Within r²SCAN, SrZrTiIr2 (I-4m2, No. 119) is found to have a mean ε2 over 800–2500 nm (interband only, no Drude term) of 21. Within r²SCAN, YSc2Ga6 (P6/mmm, No. 191) is found to have a ratio of absorption cross-section to particle volume for a small sphere suspended in water at wavelengths of 400 to 700 nm of 11 μm²/μm³ and a ratio of absorption cross-section to particle volume for a small sphere suspended in water at wavelengths of 700 to 1350 nm of 5.1 μm²/μm³. Within r²SCAN, ordered LaNi2Sb0.5P1.5 (P-4m2, No. 115) is found to have an optical dielectric constant (real part, 633 nm) of 3.5 and an ε_2 at 633 nm of 15. Within r²SCAN, calcium triphosphide (C2/m, No. 12) is found to have a closest P–P contact distance of 2.19 Å and a closest Ca–P contact distance of 2.91 Å. Within r2SCAN+rVV10 shifted to the HSE06 gap, TmBr2F (Immm, No. 71) is found to have a refractive index along the a axis at 589 nm of 1.91, a b-axis refractive index at 589 nm of 1.67 and a real part of the refractive index for E ∥ c at 589 nm of 1.85. TlH2AsO4 (Fdd2) was studied in r²SCAN, where its m*_h,b equals 3.5 m_e, its hole eff. mass (a direction) equals 3.8 m_e and its m_h* (∥ c) equals 5.5 m_e. Within r²SCAN, Ca16Si17N34 (F-43m, No. 216) is found to have a magnetization of 0.019 T and a spin polarization at E_F of -69 %. Within r²SCAN, ZrNiSb (P-6m2, No. 187) is found to have a CIE 1976 lightness of 74, an a* of -4, a b* of 5 and a C* value in CIELAB color space of 6. Within r²SCAN, Ir2MoIn (P4/mmm, No. 123) is found to have an interband part of Im ε(ω) at a photon energy of 0.5 eV of 45, an interband part of Im ε(ω) at a photon energy of 0.75 eV of 31, an interband part of Im ε(ω) at a photon energy of 1 eV of 28, an interband part of Im ε(ω) at a photon energy of 1.25 eV of 32, an interband part of Im ε(ω) at a photon energy of 1.5 eV of 35 and an interband part of Im ε(ω) at a photon energy of 2 eV of 25. Within r²SCAN, Sc2O2Se (Fddd, No. 70) is found to have a closest Sc–O contact distance of 2.09 Å and a closest Sc–Se contact distance of 2.82 Å. Within r²SCAN, YMgTl (P-62m, No. 189) is found to have an interband part of Im ε(ω) at a photon energy of 0.5 eV of 21, an interband part of Im ε(ω) at a photon energy of 0.75 eV of 26, an interband part of Im ε(ω) at a photon energy of 1 eV of 40, an interband part of Im ε(ω) at a photon energy of 1.25 eV of 39, an interband part of Im ε(ω) at a photon energy of 1.5 eV of 33 and an interband part of Im ε(ω) at a photon energy of 2 eV of 28. TiAuGa2 (Cmcm, No. 63) was studied in r²SCAN, where its interband part of Im ε(ω) at a photon energy of 3 eV equals 19 and its interband part of Im ε(ω) at a photon energy of 5 eV equals 10. Cs3CeTh2Se6 (C2/m, No. 12) was studied in r2SCAN+rVV10, where its volume equals 33.8 A^3/atom. ScCu5Zn2 (P4/mmm, No. 123) was studied in r²SCAN, where its reflectance at 450 nm equals 46 %, its reflectance at 550 nm equals 46 %, its reflectance at 633 nm equals 64 % and its reflectance at 650 nm equals 67 %. orthorhombic silicon(IV) sulfide was studied in r2SCAN+SOC, where its magnitude of the valence-band spin splitting equals 0.00 meV, its valence-band spin-splitting strength α_v equals 0.00 eV Å, its conduction-band spin splitting equals 0.00 meV and its SOC-induced spin-splitting parameter α (conduction band) equals 0.00 eV Å. HfZr2Pt4Sb4 (I-42m, No. 121) was studied in r²SCAN, where its effective mass of holes in the a–b plane equals 0.41 m_e and its m_h* (∥ c) equals 3.9 m_e. Within r2SCAN+rVV10, C13H13F3O2 (P-1, No. 2) is found to have a m_h* (23° from b*) of 9.3 m_e, a hole effective mass at 29° from the a axis of 11 m_e and a hole mass 19° off the c-axis of 31 m_e. Within r²SCAN, PdGa2 (Cmce, No. 64) is found to have an average net Bader charge per Pd atom of -0.84 e and an average net Bader charge per Ga atom of 0.42 e. Within r2SCAN+rVV10, NaZn2GaCl6 (C2/c, No. 15) is found to have a sodium electric field gradient (V_zz) of -0.68 ×10²¹ V/m², an EFG asymmetry parameter η at the Na site of 0.09, a magnitude of C_Q(Na) of 1.71 MHz, a highest-frequency Na NQR line of 0.855 MHz, a zinc electric field gradient (V_zz) of 3.18 ×10²¹ V/m² and an EFG asymmetry parameter η at the Zn site of 0.93. Y4GaAl (C2/c) was studied in r²SCAN, where its theoretical density equals 4.47 g/cm^3. MgVNi14 (P4/mmm) was studied in r²SCAN, where its magnitude of C_Q(V) equals 1.12 MHz and its highest-frequency V NQR line equals 0.240 MHz. BaGdSi4N7 (P6_3mc, No. 186) was studied in r²SCAN, where its theoretical electronic band gap equals 3.22 eV. Ba4GaSbO8 (Cmmm, No. 65) was studied in r²SCAN, where its shear elastic modulus equals 48.8 GPa, its Young's modulus of elasticity equals 126 GPa, its Poisson's ratio (μ) equals 0.29, its theoretical density equals 6.54 g/cm^3, its modulus of hydrostatic compression equals 98.6 GPa and its A_U equals 0.29. Within r²SCAN, Ca4RuIn (C2/c, No. 15) is found to have an E_form of -0.18 eV/atom. ordered Rb1.5K0.5BeF4 (P-3m1, No. 164) was studied in r²SCAN, where its effective mass of holes in the a–b plane equals 48 m_e and its m_h* (∥ c) equals 28 m_e. Within r2SCAN+rVV10, Ba5Au2O2 (C2/m, No. 12) is found to have an interband part of Im ε(ω) at a photon energy of 3 eV of 2.1 and an interband part of Im ε(ω) at a photon energy of 5 eV of 4.5. Ta2PdSe2S4 (C2/m, No. 12) was studied in r2SCAN+rVV10, where its tantalum electric field gradient (V_zz) equals -13.0 ×10²¹ V/m², its EFG asymmetry parameter η at the Ta site equals 0.98, its magnitude of C_Q(Ta) equals 999 MHz, its highest-frequency Ta NQR line equals 192 MHz, its selenium electric field gradient (V_zz) equals 12.9 ×10²¹ V/m² and its EFG asymmetry parameter η at the Se site equals 0.87. Within r2SCAN+rVV10, C10H16N2S2 (C2/c, No. 15) is found to have an E above hull of 121 meV/atom, a cohesion energy of 4.45 eV/atom and a theoretical density of 1.44 g/cm^3. Tm2MoSbO8 (Cmmm) was studied in r2SCAN+U shifted to the HSE06 gap, where its n_∞ equals 2.16, its high-frequency dielectric constant equals 4.68, its index of refraction at 589 nm equals 2.27, its long-wavelength birefringence equals 0.281, its birefringence Δn at 589 nm equals 0.345 and its Abbe number equals 13. ordered BaCd0.5Zn0.5SbF (P-4m2, No. 115) was studied in r2SCAN+rVV10, where its closest Ba–F contact distance equals 2.66 Å, its closest Cd–Sb contact distance equals 2.84 Å and its closest Zn–Sb contact distance equals 2.84 Å. ZnCrIrO6 (P4_2nm, No. 102) was studied in r²SCAN, where its Fermi-level density of states equals 0.12 per eV per atom. KAsSe2 (Cc) was studied in r2SCAN+rVV10, where its volume equals 30.3 A^3/atom. In the lab, KAsSe2 (P1) shows a volume of 30.79 Å³/atom (diffraction).